Within evGW0@PBEsol, MgO₂ (magnesium peroxide) (#205) (-1% biaxial strain in the (001) plane) is found to have a calculated smallest direct gap of 8.118 eV. When MgO2 (Pa-3) is measured, the optical gap is 4.41 eV (nanostructure, UV-Vis absorption).